Relaxed structures from a DFT study of Cr on Dy's site in Dy2O3 (Ia-3)

They can include metastable forms and reference structures, such as a clean host or a free molecule. Learned potentials proposed many of the starting structures, and made any amorphous part.

A periodic cell (CrDy31O48, charge -3, net moment 4 μB), relaxed in DD-RSH-CAM with forces of up to 0.12 eV/Å left:
80
Lattice="0 0 -10.5989 0 10.5989 0 10.5989 0 0" pbc="T T T"
Cr 0.046 0.059 -10.586
Dy 8.032 2.265 -10.592
Dy 7.93 7.606 -10.584
Dy 2.565 2.941 -10.493
O 3.957 1.387 -9.65
O 6.832 3.907 -9.55
O 1.512 6.741 -9.482
O 8.961 9.14 -9.448
O 9.611 1.388 -9.272
O 4.22 9.112 -9.254
O 0.956 3.969 -9.24
O 6.329 6.778 -9.216
O 1.282 9.602 -9.174
O 6.714 1.034 -9.101
O 3.936 4.273 -9.071
O 9.233 6.34 -9.129
Dy 5.316 2.644 -8.315
Dy 10.571 8.001 -8.322
Dy 2.901 0.105 -8.081
Dy 2.281 5.314 -7.952
Dy 7.636 5.291 -7.963
Dy 8.318 10.576 -7.963
Dy 0.132 2.537 -7.709
Dy 5.262 7.972 -7.63
O 9.235 4.209 -6.841
O 3.922 6.355 -6.785
O 6.664 9.541 -6.792
O 1.386 0.935 -6.66
O 4.272 1.5 -6.693
O 6.347 3.804 -6.671
O 1.019 6.805 -6.682
O 9.56 9.088 -6.627
O 9.139 1.36 -6.351
O 1.501 3.902 -6.355
O 3.772 9.245 -6.372
O 6.791 6.664 -6.344
Dy 2.652 2.296 -5.302
Dy 7.974 2.969 -5.33
Dy 5.278 5.291 -5.293
Dy 10.585 5.272 -5.34
Dy 2.627 7.615 -5.312
Dy 7.958 8.274 -5.28
Dy 5.278 10.587 -5.318
Dy 10.586 10.58 -5.247
O 6.81 1.357 -4.26
O 9.108 6.645 -4.259
O 3.79 3.939 -4.237
O 1.5 9.204 -4.212
O 1.035 1.508 -3.926
O 9.544 3.78 -3.938
O 1.373 6.283 -3.909
O 4.244 6.809 -3.924
O 6.342 9.099 -3.933
O 3.938 1.054 -3.812
O 6.665 4.237 -3.818
O 9.224 9.507 -3.771
Dy 5.282 2.657 -2.968
Dy 0.082 7.904 -2.899
Dy 8.286 5.28 -2.656
Dy 2.279 0.042 -2.614
Dy 2.929 5.372 -2.56
Dy 7.653 10.592 -2.632
Dy 0.02 2.624 -2.27
Dy 5.29 7.942 -2.3
O 9.272 1.021 -1.468
O 1.375 4.218 -1.488
O 6.648 6.309 -1.523
O 3.918 9.561 -1.52
O 6.386 1.494 -1.375
O 4.247 3.804 -1.353
O 9.441 6.817 -1.402
O 0.904 9.324 -1.333
O 1.575 1.45 -1.122
O 9.116 3.939 -1.051
O 6.797 9.207 -1.08
O 3.89 6.697 -0.979
Dy 0.075 5.421 -0.089
Dy 2.516 8.312 -0.095
Dy 5.297 5.272 -0.002
Dy 5.325 10.571 -0.003

A periodic cell (CrDy31O48, charge +3), relaxed in HSE06 with forces of up to 0.23 eV/Å left:
80
Lattice="0 0 -10.5989 0 10.5989 0 10.5989 0 0" pbc="T T T"
Dy 2.662 3 -10.528
O 9.42 9.663 -9.909
O 3.828 1.368 -9.571
O 6.84 3.913 -9.569
O 1.52 6.699 -9.541
O 9.924 1.342 -9.403
O 6.353 6.818 -9.256
O 1.31 9.763 -9.34
O 0.993 3.786 -9.205
O 4.192 9.09 -9.224
O 6.766 1.036 -9.123
O 3.909 4.233 -9.108
O 9.239 6.517 -9.093
Dy 5.35 2.658 -8.303
Dy 0.074 7.946 -8.294
Dy 7.625 5.321 -7.959
Dy 3.03 0.055 -7.923
Dy 2.323 5.304 -7.924
Dy 8.267 10.584 -7.882
Dy 5.281 7.927 -7.612
Dy 0.072 2.677 -7.526
O 1.39 1.013 -6.756
O 9.248 4.261 -6.813
O 3.913 6.344 -6.786
O 9.566 9.114 -6.758
O 6.686 9.562 -6.829
O 4.268 1.491 -6.681
O 6.358 3.814 -6.689
O 1.04 6.833 -6.68
O 9.097 1.366 -6.427
O 6.787 6.669 -6.362
O 1.51 3.917 -6.326
O 3.783 9.23 -6.346
Dy 2.677 2.299 -5.265
Dy 7.931 2.993 -5.31
Dy 0 5.299 -5.288
Dy 5.299 5.293 -5.298
Dy 2.667 7.604 -5.262
Dy 7.941 8.267 -5.32
Dy 0.008 10.593 -5.277
Dy 5.3 10.58 -5.278
O 6.808 1.356 -4.264
O 3.813 3.908 -4.242
O 9.108 6.673 -4.246
O 1.507 9.227 -4.148
O 1.061 1.481 -3.855
O 9.551 3.784 -3.925
O 4.245 6.77 -3.913
O 6.352 9.069 -3.946
O 9.229 9.53 -3.855
O 3.911 1.01 -3.764
O 6.676 4.248 -3.802
O 1.351 6.345 -3.772
Dy 5.312 2.643 -2.983
Dy 10.54 7.924 -2.999
Dy 8.284 5.282 -2.657
Dy 7.642 10.581 -2.654
Dy 2.292 0.006 -2.65
Dy 2.975 5.255 -2.644
Dy 10.521 2.636 -2.306
Dy 5.295 7.936 -2.333
O 9.254 1.001 -1.507
O 1.366 4.152 -1.455
O 6.701 6.366 -1.481
O 3.878 9.539 -1.495
O 6.359 1.485 -1.37
O 9.57 6.793 -1.364
O 4.238 3.762 -1.349
O 0.837 9.233 -1.186
O 9.094 3.928 -1.023
O 3.806 6.649 -1.047
O 6.79 9.229 -1.032
O 1.213 1.127 -0.69
Dy 7.963 2.245 -0.069
Dy 7.923 7.611 -0.073
Dy 5.324 5.268 -0.007
Dy 10.596 5.299 -0.001
Dy 2.721 8.249 -0.017
Cr 0.247 10.431 -0.008
Dy 5.306 10.595 -0.008

A periodic cell (CrDy31O48, charge +2, net moment 1 μB), relaxed in HSE06 with forces of up to 0.22 eV/Å left:
80
Lattice="0 0 -10.5989 0 10.5989 0 10.5989 0 0" pbc="T T T"
Dy 8.009 2.234 -10.595
Dy 2.663 3.004 -10.529
Cr 0.088 10.579 -10.534
O 9.362 9.408 -9.903
O 3.823 1.376 -9.571
O 6.839 3.915 -9.563
O 1.507 6.726 -9.564
O 9.877 1.258 -9.361
O 6.365 6.832 -9.251
O 1.231 9.832 -9.299
O 1.045 3.839 -9.215
O 4.165 9.105 -9.228
O 6.745 1.029 -9.109
O 3.923 4.245 -9.109
O 9.245 6.454 -9.107
Dy 5.348 2.659 -8.294
Dy 0.048 7.973 -8.344
Dy 7.63 5.322 -7.958
Dy 8.366 10.573 -7.994
Dy 3.001 0.06 -7.935
Dy 2.316 5.327 -7.931
Dy 0.064 2.639 -7.617
Dy 5.289 7.952 -7.617
O 9.254 4.241 -6.829
O 3.924 6.356 -6.785
O 6.705 9.568 -6.845
O 1.39 1.034 -6.748
O 4.257 1.501 -6.679
O 6.36 3.811 -6.685
O 1.04 6.836 -6.689
O 9.581 9.108 -6.749
O 9.108 1.36 -6.436
O 6.793 6.676 -6.36
O 1.507 3.919 -6.345
O 3.786 9.247 -6.347
Dy 0.001 0 -5.296
Dy 2.666 2.307 -5.261
Dy 7.951 2.981 -5.324
Dy -0.001 5.302 -5.302
Dy 5.306 5.299 -5.298
Dy 2.657 7.617 -5.276
Dy 7.948 8.286 -5.332
Dy 5.319 10.593 -5.294
O 6.828 1.356 -4.242
O 3.818 3.915 -4.239
O 9.107 6.679 -4.246
O 1.507 9.237 -4.157
O 9.56 3.767 -3.917
O 4.241 6.779 -3.918
O 6.36 9.088 -3.934
O 3.912 1.02 -3.761
O 1.042 1.488 -3.845
O 6.68 4.24 -3.812
O 1.353 6.356 -3.772
O 9.228 9.551 -3.847
Dy 5.321 2.64 -2.972
Dy 10.548 7.957 -2.974
Dy 8.284 5.279 -2.663
Dy 2.254 0.008 -2.623
Dy 2.978 5.268 -2.646
Dy 7.646 10.569 -2.629
Dy 10.519 2.614 -2.269
Dy 5.284 7.945 -2.324
O 1.367 4.134 -1.483
O 6.688 6.364 -1.504
O 3.874 9.564 -1.501
O 9.318 0.877 -1.361
O 6.408 1.495 -1.352
O 9.569 6.765 -1.378
O 4.247 3.781 -1.346
O 0.802 9.297 -1.192
O 9.094 3.899 -1.028
O 3.774 6.681 -1.04
O 6.768 9.226 -1.036
O 1.197 1.15 -0.666
Dy 7.96 7.623 -0.064
Dy 5.301 0.001 -0.004
Dy 0.001 5.291 -0.003
Dy 5.325 5.301 -0.007
Dy 2.645 8.327 -0.034

A periodic cell (CrDy31O48, charge +3), relaxed in DD-RSH-CAM with forces of up to 0.20 eV/Å left:
80
Lattice="0 0 -10.5989 0 10.5989 0 10.5989 0 0" pbc="T T T"
Dy 2.677 3.005 -10.523
Cr 0.238 10.503 -10.373
O 9.473 9.405 -9.914
O 3.842 1.371 -9.554
O 6.833 3.915 -9.574
O 9.991 1.123 -9.498
O 1.506 6.739 -9.541
O 6.369 6.828 -9.255
O 1.272 9.882 -9.267
O 1.04 3.831 -9.214
O 4.139 9.092 -9.22
O 6.779 1.028 -9.144
O 3.927 4.239 -9.109
O 9.239 6.449 -9.103
Dy 5.37 2.661 -8.305
Dy 0.025 7.887 -8.289
Dy 7.625 5.31 -7.961
Dy 8.327 10.549 -7.978
Dy 3.083 0.079 -7.873
Dy 2.335 5.317 -7.927
Dy 0.088 2.673 -7.595
Dy 5.29 7.931 -7.615
O 6.704 9.565 -6.851
O 1.399 1.019 -6.776
O 9.263 4.242 -6.827
O 3.918 6.357 -6.773
O 9.576 9.104 -6.758
O 4.285 1.502 -6.666
O 6.365 3.817 -6.692
O 1.046 6.81 -6.672
O 9.114 1.359 -6.499
O 1.496 3.902 -6.353
O 6.787 6.671 -6.366
O 3.807 9.236 -6.326
Dy 10.597 -0.001 -5.298
Dy 2.673 2.309 -5.26
Dy 7.943 2.974 -5.332
Dy 0.001 5.294 -5.284
Dy 5.306 5.294 -5.297
Dy 2.662 7.613 -5.254
Dy 7.941 8.276 -5.33
Dy 5.328 10.586 -5.272
O 6.815 1.36 -4.256
O 3.807 3.914 -4.244
O 9.116 6.686 -4.246
O 1.496 9.236 -4.125
O 1.051 1.488 -3.866
O 9.543 3.782 -3.934
O 4.239 6.766 -3.908
O 6.355 9.072 -3.946
O 9.223 9.544 -3.87
O 3.899 1.016 -3.761
O 6.681 4.237 -3.82
O 1.348 6.36 -3.763
Dy 5.311 2.648 -2.987
Dy 10.522 7.948 -2.986
Dy 8.276 5.286 -2.669
Dy 2.26 0.027 -2.635
Dy 2.973 5.26 -2.644
Dy 7.642 10.584 -2.648
Dy 10.504 2.636 -2.308
Dy 5.293 7.943 -2.336
O 9.206 1.055 -1.526
O 1.378 4.127 -1.462
O 6.692 6.373 -1.499
O 3.845 9.544 -1.494
O 6.34 1.487 -1.365
O 4.245 3.785 -1.351
O 9.574 6.773 -1.378
O 0.701 9.367 -1.085
O 9.093 3.936 -1.03
O 3.787 6.676 -1.035
O 6.772 9.228 -1.033
O 1.183 1.085 -0.622
Dy 7.962 2.245 -0.086
Dy 7.957 7.621 -0.077
Dy 0.004 5.285 -0.02
Dy 5.332 5.29 -0.01
Dy 2.698 8.264 -0.033
Dy 5.3 10.592 -0.013

A periodic cell (CrDy31O48, charge +3, net moment 2 μB), relaxed in DD-RSH-CAM with forces of up to 0.11 eV/Å left:
80
Lattice="0 0 -10.5989 0 10.5989 0 10.5989 0 0" pbc="T T T"
Dy 2.659 2.991 -10.521
O 9.449 9.662 -9.933
O 3.838 1.367 -9.565
O 6.832 3.914 -9.567
O 1.518 6.702 -9.537
O 9.965 1.345 -9.429
O 1.3 9.758 -9.356
O 6.359 6.818 -9.252
O 1.006 3.796 -9.2
O 4.188 9.095 -9.22
O 6.774 1.038 -9.13
O 3.91 4.231 -9.107
O 9.24 6.519 -9.096
Dy 5.351 2.658 -8.299
Dy 0.074 7.944 -8.291
Dy 7.628 5.322 -7.959
Dy 3.021 0.056 -7.927
Dy 2.328 5.306 -7.925
Dy 8.262 10.586 -7.881
Dy 5.282 7.931 -7.609
Dy 0.076 2.691 -7.527
O 1.388 1.022 -6.756
O 9.251 4.266 -6.802
O 3.914 6.349 -6.782
O 9.558 9.118 -6.765
O 6.689 9.567 -6.825
O 4.264 1.488 -6.683
O 6.363 3.818 -6.69
O 1.042 6.828 -6.68
O 9.1 1.371 -6.441
O 6.785 6.671 -6.363
O 1.507 3.92 -6.323
O 3.784 9.232 -6.349
Dy 2.678 2.301 -5.265
Dy 7.932 2.993 -5.309
Dy 0.002 5.304 -5.276
Dy 5.298 5.292 -5.298
Dy 2.666 7.608 -5.263
Dy 7.94 8.265 -5.318
Dy 0.009 10.592 -5.281
Dy 5.296 10.584 -5.276
O 6.805 1.358 -4.264
O 3.813 3.908 -4.242
O 9.109 6.677 -4.237
O 1.504 9.231 -4.146
O 1.061 1.477 -3.855
O 9.551 3.782 -3.919
O 4.24 6.766 -3.913
O 6.352 9.072 -3.946
O 9.229 9.531 -3.86
O 3.906 1.015 -3.766
O 6.677 4.245 -3.805
O 1.354 6.353 -3.769
Dy 5.309 2.645 -2.985
Dy 10.542 7.93 -2.994
Dy 8.281 5.281 -2.655
Dy 7.64 10.58 -2.655
Dy 2.29 0.006 -2.646
Dy 2.972 5.253 -2.642
Dy 10.513 2.625 -2.299
Dy 5.293 7.933 -2.337
O 9.241 1 -1.501
O 1.367 4.138 -1.452
O 6.7 6.368 -1.481
O 3.876 9.534 -1.492
O 6.355 1.482 -1.374
O 9.569 6.786 -1.366
O 4.234 3.763 -1.347
O 0.845 9.241 -1.182
O 3.809 6.648 -1.052
O 9.095 3.926 -1.024
O 6.785 9.226 -1.035
O 1.183 1.101 -0.678
Dy 7.952 2.251 -0.078
Dy 7.928 7.611 -0.077
Dy -0.001 5.293 -0.001
Dy 5.321 5.273 -0.006
Dy 2.724 8.245 -0.014
Cr 0.249 10.406 -0.01
Dy 5.306 10.591 -0.009

A periodic cell (CrDy31O48, charge +2, net moment 1 μB), relaxed in DD-RSH-CAM with forces of up to 0.15 eV/Å left:
80
Lattice="0 0 -10.5989 0 10.5989 0 10.5989 0 0" pbc="T T T"
Dy 8.01 2.233 -10.584
Dy 2.658 2.995 -10.525
Cr 0.064 10.58 -10.535
O 9.408 9.449 -9.987
O 3.833 1.378 -9.565
O 6.838 3.915 -9.56
O 1.507 6.726 -9.559
O 9.866 1.25 -9.354
O 6.367 6.828 -9.254
O 1.217 9.839 -9.311
O 1.046 3.843 -9.212
O 4.159 9.114 -9.23
O 6.746 1.029 -9.107
O 3.92 4.238 -9.107
O 9.242 6.479 -9.109
Dy 5.346 2.658 -8.292
Dy 0.063 7.973 -8.338
Dy 7.63 5.323 -7.958
Dy 8.361 10.591 -7.978
Dy 2.992 0.059 -7.94
Dy 2.323 5.325 -7.932
Dy 0.062 2.64 -7.618
Dy 5.285 7.956 -7.624
O 9.254 4.242 -6.825
O 3.924 6.361 -6.782
O 9.573 9.113 -6.764
O 6.702 9.568 -6.839
O 1.388 1.04 -6.746
O 4.253 1.499 -6.68
O 6.365 3.818 -6.685
O 1.039 6.835 -6.694
O 9.107 1.361 -6.435
O 6.788 6.681 -6.365
O 3.788 9.246 -6.353
O 1.506 3.919 -6.348
Dy 2.667 2.307 -5.258
Dy 7.949 2.98 -5.322
Dy 0.003 5.299 -5.295
Dy 5.305 5.299 -5.298
Dy 2.656 7.619 -5.277
Dy 7.948 8.286 -5.33
Dy 0.006 10.596 -5.296
Dy 5.314 10.597 -5.291
O 6.829 1.356 -4.236
O 3.82 3.916 -4.234
O 9.109 6.678 -4.246
O 1.503 9.235 -4.162
O 9.559 3.764 -3.911
O 4.238 6.778 -3.916
O 6.363 9.091 -3.929
O 9.23 9.549 -3.85
O 3.912 1.027 -3.761
O 1.042 1.481 -3.842
O 6.682 4.237 -3.814
O 1.355 6.359 -3.773
Dy 5.323 2.638 -2.971
Dy 10.554 7.962 -2.962
Dy 8.287 5.276 -2.665
Dy 2.248 0.001 -2.617
Dy 2.975 5.268 -2.643
Dy 7.648 10.562 -2.627
Dy 10.524 2.606 -2.265
Dy 5.28 7.944 -2.323
O 1.365 4.126 -1.477
O 6.688 6.362 -1.497
O 3.879 9.564 -1.497
O 6.42 1.491 -1.355
O 9.563 6.755 -1.381
O 9.33 0.861 -1.338
O 4.24 3.776 -1.345
O 0.83 9.296 -1.211
O 9.1 3.89 -1.028
O 3.775 6.682 -1.044
O 6.769 9.221 -1.034
O 1.179 1.136 -0.656
Dy 7.953 7.614 -0.078
Dy 5.304 0.001 -0.003
Dy 0.003 5.295 -0.003
Dy 5.312 5.296 -0.002
Dy 2.632 8.33 -0.038
